DFT (LDA) gives MgZn2O3 in Immm a volume of 10.2 Å³/atom.
PET-OMat-S (machine-learned potential) predicts that trigonal LiTlS in P3m1, no. 156 (remark: without LO-TO splitting) has a highest zone-center phonon of 366 cm-1.
DFT-r2SCAN predicts that cubic NiZrF6 in Fm-3m, no. 225 ((001) biaxial strain, ε = -0.75%) has a lowest optical phonon at the zone centre (negative if imaginary) of -61.51 cm⁻¹.
DFT-HSE06 gives cubic LuCu2In in Fm-3m, no. 225 (at the lattice parameters of LuAu2In) a density of states within about 0.2 eV of the Fermi level of 0.302 states/eV per atom and a mean Fermi velocity of 8.596 10⁵ m/s.
optPBE-vdW predicts that Rb2BiSbO4 in C2 (-1.5% uniaxial strain along [100]) has a volume of 21.5 Å³/atom.
BEEF-vdW predicts that CuAuZnSiSe4 in I-4 has a volume of 23.8 Å³/atom.
DFT-r2SCAN predicts that rock-salt LaO (+3% biaxial (001) strain at constant perpendicular cell length) has a density of states within about 0.2 eV of the Fermi level of 0.540 states/eV per atom, a mean Fermi velocity of 6.685 10⁵ m/s, a Drude plasma energy (mean over directions) of 6.362 eV, a Drude plasma energy (in the basal plane) of 6.324 eV, a Drude plasma energy (along c) of 6.438 eV and a resistivity times mean free path, ρλ (mean over directions) of 9.094 10⁻¹⁶ Ω m².
DFT-r2SCAN predicts that SrCaNCl in P-3m1 has a density of 3.510 g/cm³, a mean distance to the nearest neighbour of 2.637 Å, a lattice constant a of 3.756 Å, a lattice constant c of 13.72 Å and a mean distance from the Cl site to its 6 nearest neighbours of 3.050 Å.
DD-RSH-CAM+SOC predicts that monoclinic Ba2LaNbO6 in C2/m, no. 12 (+1% [010] uniaxial strain) has a computed smallest direct gap of 5.839 eV.
DFT-r2SCAN predicts that monoclinic ZrSnS4 in P2/m, no. 10 (remark: doubtful: it includes the strain energy of another functional's geometry) has a formation energy of -1.09 eV/atom.
DFT-HSE06 gives Cu2Si in Fm-3m (remark: without LO-TO splitting) a highest zone-center phonon of 315 cm-1.
DFT-PBEsol gives tetragonal LaCo2B2 in I4/mmm, no. 139 (-3% biaxial (001) strain at constant perpendicular cell length) a resistivity at 300 K of 17.1 μΩ cm. Measurements on unstrained LaCo2B2 (I4/mmm) find a resistivity of 70 μΩ cm (polycrystal, 300 K, DC four-probe).
PET-OMat-S (machine-learned potential) predicts that rhombohedral PtNiSi4 in R-3m, no. 166 (remark: without LO-TO splitting) has a highest zone-center phonon of 361 cm-1.
MACE-MPA-0 (machine-learned potential) gives VSn3O8 in Immm a volume of 12.0 Å³/atom.
DFT-r2SCAN gives monoclinic BeZn2SeTeS in Cm, no. 8 an electron effective mass of 0.18 m_e.
TM predicts that RuRhPtAl3 in Amm2 (+3% biaxial strain in the (001) plane) has a density of states within about 0.2 eV of the Fermi level of 0.240 states/eV per atom.
DFT-HSE06 predicts that Ge5Si3C6 in Cm has a volume of 12.7 Å³/atom.
MACE-MPA-0 (machine-learned potential) predicts that Li2TaNbO6 in Imm2 has a formation energy of -2.68 eV/atom.
DD-r2SCANH predicts that tetragonal Ba2TlO3Br in P4/nmm, no. 129 has a computed smallest direct gap of 2.869 eV.
DFT (LDA) predicts that rhombohedral PbZn3Se4 in R3m, no. 160 has a computed band gap of 0.45 eV.
DFT-PBEsol predicts that cubic KRbSe in F-43m, no. 216 has a bulk modulus of 17 GPa.
WC predicts that hexagonal Ta4GeSiN2 in P-6m2, no. 187 has a density of states within about 0.2 eV of the Fermi level of 0.412 states/eV per atom.
DFT-r2SCAN gives Ga2S3 in Imm2 (+0.5% biaxial strain in the (001) plane) a longest distance from S to its first shell of neighbours of 2.326 Å and a strain normal to the (001) plane of -0.427 %.
LAK predicts that trigonal Cu3PtNi2 in P3m1, no. 156 has a density of states within about 0.2 eV of the Fermi level of 0.606 states/eV per atom, a spin polarisation near the Fermi level of -52.60 % and a largest spin moment on one atom of 0.804 μB.
vdW-DF2 predicts that monoclinic PbCl2 in P21/m, no. 11 has a volume of 32.1 Å³/atom. Experimentally, PbCl2 (Pnma) has a volume of 25.91 Å³/atom (diffraction).
DFT-PBEsol gives Ca2In2O5 in I-42m (remark: without LO-TO splitting) a highest zone-center phonon of 643 cm-1.
SCAN+rVV10 gives hexagonal HfAuGa in P-6m2, no. 187 (remark: doubtful: it relaxed to a cell whose proportions differ from the given one's by over 8%) a computed band gap of 0.00 eV.
rVV10 predicts that rhombohedral WS2 has a volume of 18.6 Å³/atom. In experiments on it, the volume is 17.74 Å³/atom (diffraction).
DFT-HSE06 predicts that cubic NiCuTe in F-43m, no. 216 (under an applied pressure of 20 GPa) (remark: without LO-TO splitting) has a highest zone-center phonon of 282 cm-1.
HSE03 predicts that rhombohedral CoIr3Sb4Te4 in R3, no. 146 ((0001) biaxial strain, ε = +2.4%) has a computed band gap of 0.95 eV.
BEEF-vdW gives MgYAu4 in F-43m a bulk modulus of 93 GPa.
GW (G0W0@r2SCAN) gives rhombohedral CuScTe2 in R3m, no. 160 a computed smallest direct gap of 1.535 eV.